ordered Sc0.875In0.125N in I4/mmm, #139 by hybrid DFT (HSE06) → volume 11.5 Å³/atom
Pd2 Pt1 in P-3m1, #164 by r2SCAN+rVV10 → volume 14.9 Å³/atom
Ru4RhAl5 in P4/mmm by DFT (r2SCAN) → volume 13.2 Å³/atom
In1 Sc1 Te2 in R-3m, #166 by PET-OMAD-S (machine-learned potential) → volume 29.1 Å³/atom
Au1 Nb1 Ti2 in P4/mmm, #123 by DFT-PBEsol → volume 16.5 Å³/atom
γ′-GaSe in R-3m, #166, under 1 GPa pressure by rev-vdW-DF2 → volume 24.2 Å³/atom; vs expt.: GaSe (P63/mmc) at ambient pressure: volume 24.24 Å³/atom (diffraction)
OsB in P-6m2 by BLYP → volume 11.0 Å³/atom
TiHf3S5Se3 in P3m1 by r2SCAN+rVV10 → volume 23.0 Å³/atom
In2 Rh2 Sn1 in P-3m1, #164, biaxial ε_∥ = +3%, (0001) plane by SevenNet-l3i5 (machine-learned potential) → volume 20.7 Å³/atom
F6 Fe1 Rh1 in R-3, #148 by PET-OMat-S (machine-learned potential) → volume 13.0 Å³/atom
Ag4 In1 in I4/m, #87 by r2SCAN+D4 → volume 17.9 Å³/atom
Zr4Ag in I4/mmm by DFT-PBEsol → volume 21.1 Å³/atom
ordered Al0.5In0.5N in P-4m2, #115 by DFT-PBEsol → volume 12.8 Å³/atom
Au1 Ba1 In3 in I4mm, #107, biaxial ε_∥ = -2%, (110) plane by hybrid DFT (HSE06) → volume 27.5 Å³/atom
ScMgAlO4 in R3m by DFT-PBEsol → volume 10.7 Å³/atom
Sr2Hf3O8 in C2/m, at 1.5 GPa by DFT (r2SCAN) → volume 15.0 Å³/atom
ordered W0.5Mo0.5Pt in Cmmm, #65 by DFT-PBEsol → volume 15.0 Å³/atom
Br2 Ge1 I1 in C2/m, #12 by HSE06+D3 → volume 42.0 Å³/atom
ordered In0.8Al0.2As in Imm2, #44 by SG4 → volume 26.9 Å³/atom
Hf1 K2 Mg1 Te4 in I-42m, #121 by hybrid DFT (HSE06) → volume 35.3 Å³/atom
ordered LiMgAs0.5P0.5 in P-4m2, #115, (1,1) superlattice by rSCAN → volume 18.7 Å³/atom
Rh7 Ti1 in Fm-3m, #225 by hybrid DFT (HSE06) → volume 13.6 Å³/atom
Ba2SrSb2 in P-3m1 by PET-OMat-S+D3(BJ) (machine-learned potential) → volume 41.8 Å³/atom
RbKPb2S3 in Cm by HISS → volume 33.3 Å³/atom
PtS in P42/m, +1.5% biaxial strain in the (001) plane by SevenNet-l3i5 (machine-learned potential) → volume 17.8 Å³/atom; vs expt.: unstrained PtS (P42/mmc): volume 18.36 Å³/atom (diffraction)
Ga3B2P3Sb2 in R3m, +0.5% biaxial strain in the (0001) plane by DFT (r2SCAN) → volume 19.7 Å³/atom
BeCd4S5 in I-4, at 0.5 GPa by MACE-MPA-0 (machine-learned potential) → volume 23.0 Å³/atom
Na1 Nb1 O4 Rb2 in I-42m, #121 by DFT (r2SCAN) → volume 20.9 Å³/atom
Al1 Sb1 Ti4 in P-1, #2 by DFT-PBEsol → volume 16.9 Å³/atom
ordered GaP0.5As0.5 in Pmc2_1, #26 by GAM → volume 22.7 Å³/atom
Nb6GePt in Pm-3 by SG4 → volume 16.8 Å³/atom
Cr1 Mn3 Ru4 in Im-3m, #229 by PET-OMat-S (machine-learned potential) → volume 13.3 Å³/atom